With PBE, we obtain for LiFeAs [P4/nmm] (on the lattice of MnFeAs) a magnetization M of 0.00 Bohr magnetons per atom. Calculations on ScInAlN3 [P3m1] (+1% biaxial strain in the (0001) plane) with PBEsol yield a relative change in the (0001) interplanar spacing of -0.455 %. With PBEsol, we obtain for fluorite CdF2 [Fm-3m] (-4.5% uniaxial strain along [110]) a lowest zone-centre optic mode frequency (negative when imaginary) of 190.6 cm^-1, an average high-frequency dielectric constant of 2.865 and a zero-frequency electronic refractive index (directional average) of 1.693. As measured, unstrained CdF2 (Fm-3m) has an electronic permittivity of 2.4 and a refractive index of 1.56 (at 589 nm, 298 K). With CHGNet 0.3.0 (machine-learned potential), we obtain for Rb2Ni3S4 [Fmmm] a V/N of 23.2 Å³ per atom. With PBEsol, we obtain for Ba$_2$BiS$_6$Sb [#225] a density of states within about 0.2 eV of the Fermi energy of 0.349 states/eV per atom. Calculations on Br$_3$Cs$_2$Na [#164] with PBEsol yield a polycrystalline shear modulus in the Voigt-Reuss-Hill approximation of 6.01 GPa, a Young's modulus E in the Hill approximation of 15.80 GPa, a stiffness matrix element C11 of 18.79 GPa, a stiffness matrix element C12 of 10.01 GPa and a stiffness matrix element C13 of 12.16 GPa. With HSE06, we obtain for GeHfO$_8$Ti$_2$ [#44] a calculated E$_g$ (direct) of 3.053 eV. With PBEsol, we obtain for MnTe [Cmcm] (-1% uniaxial strain along [010]) a b of 7.314 Å. Calculations on ScNbO4 [P-4m2] (at 8 GPa) with PBEsol yield a hole effective mass (harmonic mean over directions) of 1.208 m0. Calculations on INa$_3$O [#221] (+2.4% biaxial strain parallel to (001)) with PBE yield an E(ε) − E(0) of 4.016 meV atom⁻¹ and a mean biaxial stress (tension positive) of 1.262 GPa. With PBE, we obtain for ZrSe$_2$ (zirconium(IV) selenide) [#137] a ρ of 5.682 g/cc, a mean nearest-neighbour (NN) spacing of 2.699 Å, a unit-cell parameter a of 4.652 Å, a length of lattice vector c of 6.730 Å and a ⟨d$_{NN}$⟩ (Se site, 2-fold coordination) of 2.699 Å. Experiment gives ZrSe2 (P-3m1) a density of 5.47 g/cm³. Calculations on BiLi$_2$NbO$_6$ [#146] (+3.6% biaxial strain parallel to (0001)) with PBE yield a unit-cell parameter a of 5.599 Å, a length of lattice vector c of 14.48 Å, a ρ of 5.219 g/cc, a mean nearest-neighbour (NN) spacing of 2.063 Å, a shortest Li nearest-neighbour distance of 2.179 Å and a d$_{max}$ from Li to its first coordination shell of 2.418 Å. With PBE, we obtain for C$_2$N$_4$Ta$_5$W [#8] a V/N of 11.6 Å³ per atom. With SCAN, we obtain for O$_7$SSi$_2$Zr$_2$ [#8] a V/N of 12.3 Å³ per atom. With r²SCAN, we obtain for tetragonal zirconium oxide sulfide (-3.6% biaxial strain parallel to (110)) a V/N of 13.2 Å³ per atom. Experimentally, unstrained ZrOS (P213) has a volume of 15.40 Å³/atom (diffraction). Calculations on K$_2$MoO$_6$Zr [#123] with r²SCAN yield a V/N of 13.3 Å³ per atom. With AM05, we obtain for MgHgZnTe3 [P3m1] (P3m1 order with 50% unlike pairs) (remark: doubtful: it includes the strain energy of another functional's geometry) a relative energy taking the P3m1 atomic ordering with 33% unlike-species pairs as zero of 0.367 meV atom⁻¹. With HSE06@PBE, we obtain for AlGaInN$_3$ [#8] a calculated energy gap of 2.40 eV. Calculations on NbGa2 [P6/mmm] with optB86b-vdW yield a density of states within about 0.2 eV of the Fermi energy of 0.520 states/eV per atom and a Fermi velocity averaged over the Fermi surface of 4.464 10⁵ m/s. Calculations on GeZnSnO4 [Pmma] with MACE-MPA-0 (machine-learned potential) yield a lowest zone-centre optic mode frequency (negative when imaginary) of -201.1 cm^-1. With PBEsol, we obtain for Al$_3$C$_3$In [#187] (ε_[1$\bar{1}$00] = +0.75%, uniaxial) a unit-cell parameter a of 3.419 Å, a length of lattice vector c of 9.426 Å, a ρ of 4.057 g/cc, a mean nearest-neighbour (NN) spacing of 2.020 Å, a shortest Al nearest-neighbour distance of 1.968 Å and a d$_{max}$ from Al to its first coordination shell of 2.128 Å. With PBEsol, we obtain for ordered Ga$_{0.75}$Al$_{0.25}$As [#8] (+0.5% biaxial strain parallel to (001)) a V/N of 22.8 Å³ per atom. With PBE, we obtain for WP2 [C2/m] a density of states within about 0.2 eV of the Fermi energy of 0.270 states/eV per atom. Calculations on fluorite-type strontium difluoride (+0.8% biaxial strain parallel to (110)) with PBE (remark: doubtful) yield a hole effective mass (harmonic mean over directions) of 2.202 m0. Calculations on AlO$_7$ScSi$_2$ [#5] (-0.75% biaxial strain parallel to (100)) with rigid-ion Morse (force field) yield a V/N of 10.6 Å³ per atom. With LDA, we obtain for MgO$_3$Zn$_2$ [#156] (+1.5% biaxial strain parallel to (0001)) a V/N of 11.5 Å³ per atom. With rev-vdW-DF2, we obtain for PbS [Cmcm] a V/N of 26.0 Å³ per atom. As measured, PbS (Fm-3m) has a volume of 25.86 Å³/atom (120 K, diffraction). With SCAN, we obtain for fluorite-type CoSi2 [Fm-3m] a calculated energy gap of 0.00 eV. With vdW-DF-cx, we obtain for In$_4$SSe$_2$Te [#8] a calculated E$_g$ (direct) of 0.549 eV. Calculations on zinc-blende Si$_{0.5}$Ge$_{0.5}$ [#216] (ε_[111] = +2%, uniaxial) with PBEsol yield a lowest zone-centre optic mode frequency (negative when imaginary) of 398.4 cm^-1. With PBEsol, we obtain for Zr6CoAl2 [P-62m] (+4.5% uniaxial strain along [11-20]) (remark: doubtful: the k-mesh, or the interpolation on it, may be too coarse) a density of states within about 0.2 eV of the Fermi energy of 1.134 states/eV per atom. With PBEsol, we obtain for HfSi$_8$TiV$_2$ [#8] a density of states within about 0.4 eV of the Fermi energy of 0.464 states/eV per atom.